Calculations on GeCO2Cl [C2/m, No. 12] with SevenNet-0 (machine-learned potential) yield a volume of 21 Å³ per atom. Calculations on Cu2PbCl6 [R3] with rVV10 yield a volume of 25 Å³ per atom. With r2SCAN, we obtain for MoRh2Al [I4/mmm, No. 139] (remark: doubtful) a volume of 14 Å³ per atom. With PBEsol+D3, we obtain for NaAgIn2S4 [I-4, No. 82] a volume of 25 Å³ per atom. Calculations on Hf2GaC [R-3m, No. 166] with PET-OMat-S (machine-learned potential) yield a volume of 16 Å³ per atom. Calculations on PdSe2 [P21/c, No. 14] ((001)-plane biaxial strain: -2%) with optB88-vdW yield a volume of 22 Å³ per atom. In the lab, unstrained PdSe2 (Pbca) shows a volume of 21.20 Å³/atom (diffraction). Calculations on YLuNi2Sb2 [P-4m2, No. 115] (2/2 superlattice) with r2SCAN yield a volume of 21 Å³ per atom. Calculations on antiperovskite Li3SeH with PET-OMAD-S (machine-learned potential) yield a volume of 12 Å³ per atom.